crystal	space group	case	functional	remark	calculated bandgap energy [eV]	experiment
GeSeTe	-	nanosheet, -0.5% equibiaxial in-plane strain	HSE12s	-	0.00	-
orthorhombic germanium selenide	-	-	DFT-HSE06	-	1.41	band gap 1.0 eV (single crystal, optical absorption)
C6H18N8O6Te2	P-1, no. 2	-	rVV10	-	1.98	-
La-Ga compound LaGa2	P6/mmm, no. 191	ε_[1-100] = +2%, uniaxial	PBEsol+SOC	-	0.00	unstrained LaGa2 (P6/mmm): band gap 0 eV (a metal, no gap)
scandium manganese lead silicide Sc4Mn4PbSi3	I4mm, no. 107	ferromagnetic configuration	DFT-HSE06	-	0.00	-
Sb2Ga2SSe5	P-3m1, no. 164	-	HSE12s	-	0.00	-
CrGaBr2F	P4/mmm, no. 123	alternating spin-up and spin-down (100) planes	DFT-HSE06	doubtful	1.21	-
HfSe2	Pca21	-	DD-RSH-CAM	-	1.33	HfSe2 (CdI2 type, P-3m1): band gap 1.13 eV (indirect, optical absorption)
InAlTeO2	Cm, no. 8	-	HSE06+D3(BJ)	-	0.00	-
Co-Ni compound CoNi3	I4/mmm, no. 139	using the PtNi3 cell parameters	DFT-r2SCAN	-	0.00	-
cubic Laves phase HfFe2	-	-	v2-sregTM	-	0.00	-
La3In3Se2S4	P1, no. 1	-	DFT-HSE06	-	1.57	-